Computed values

formula, space group, case, functional, remark, result, observed
Ca2FeO3Br, P4/nmm, "isolated sheet, layer number N = 1", rVV10, not the ground state, E_vac − E_F 5.14 eV, -
Sr2MgAu, P4/mmm, -, r2SCAN, doubtful, ⟨v_F⟩ 4.263 10⁵ m/s, -
YMoO3 (001), Pnma, 10.4 Å thick film, HSE06, not the ground state, electron affinity (EA) 2.12 eV, -
ZrSnS4, Pmc2_1, -, PET-OMAD-S+D3(BJ) (machine-learned potential), -, formation enthalpy -1.08 eV atom⁻¹, -
UMn4P2, P42/mnm, "(001) surface, 8.9 Å film", PBEsol, doubtful, surface formation energy 3.06 J/m², -
BaAu2In, R-3m, "point defect Sr_Ba, sublattice concentration 1/8", optB88-vdW, -, electronic DOS in a window of about ±0.4 eV centered on the Fermi energy 0.529 states/eV per atom, -
TbPtSb, F-43m, -, v2-sregTM, -, maximum spin magnetic moment on a single atom 5.843 μ_B, -
RbCuMnTe2, F222, -, PET-OMat-S (machine-learned potential), -, V/N 29.9 Å^3/atom, -
Zr5NiZn4, P4/mmm, -, HSE06, -, computed energy gap 0.00 eV, -
NaTbSe2 (11-20), R-3m, 8.2 Å thick film, PBEsol, -, net spin moment 1.50 μB/atom, -
BaScAgS2Se, Cmcm, -, B3LYP, -, computed maximum gap around the Fermi energy 2.478 eV; computed energy gap between occupied and unoccupied states 2.478 eV, -
Ca2RhPt3, R-3m, "neutral C interstitial, 24-atom cell", r2SCAN, -, electronic DOS in a window of about ±0.4 eV centered on the Fermi energy 0.506 states/eV per atom, -
Sc2ZrCo3 (101), P4/mmm, 11.8 Å thick film, PBEsol+DMFT, -, maximum long-time d-shell magnetic moment in the paramagnetic phase 0.466 μ_B; maximum instantaneous local moment of a d shell 1.491 μ_B; m*/m_band 1.631, -
YNbSi, P4/nmm, "point defect Ta_Nb, sublattice concentration 1/8", r2SCAN+SOC, -, electronic DOS in a window of about ±0.4 eV centered on the Fermi energy 0.749 states/eV per atom, -
La2NiGa10, I4/mmm, -, r2SCAN, -, formation enthalpy -0.54 eV atom⁻¹, -
VMoN2 (11-20), P-6m2, 8.4 Å thick film, HSE06, doubtful: it includes the strain energy of another functional's geometry, surface formation energy 2.73 J/m², -
KMnSbI6 (11-20), P312, 11.3 Å thick film, PBEsol, -, IP 5.53 eV, -
RhCo (001), C2/m, 8.6 Å thick film, r2SCAN, doubtful, E_vac − E_F 4.54 eV, -
Cu2HgSnS4, I-42m, "point defect Pt_Cu, sublattice concentration 1/10", SG4, -, computed maximum gap around the Fermi energy 0.216 eV; computed energy gap between occupied and unoccupied states 0.000 eV, "undoped Cu2HgSnS4 (I-42m): band gap = 0.83 eV (powder, UV/Vis/NIR diffuse reflectance)"
Ba2YAuO6, Fm-3m, "point defect V_O^×, 40-site supercell", r2SCAN, -, average outward displacement of the defect's nearest neighbors -0.124 Å; greatest distance moved by any host atom 0.235 Å, -
Sr3BiO6, R-3, -, rev-vdW-DF2, -, electronic DOS in a window of about ±0.4 eV centered on the Fermi energy 0.989 states/eV per atom, -
EuBi2O4Cl, P4/mmm, "Se substituting for Cl, 1 in 4", HSE12, -, total spin moment m_s of the cell 23 μ_B; maximum spin magnetic moment on a single atom 5.981 μ_B, -
Sc3GeN2, P6_3/mmc, -, PBEsol, -, electronic DOS in a window of about ±0.4 eV centered on the Fermi energy 0.225 states/eV per atom, -
Nb4CoPtAl6, P-3m1, -, MACE-MPA-0 (machine-learned potential), -, formation enthalpy -0.57 eV atom⁻¹, -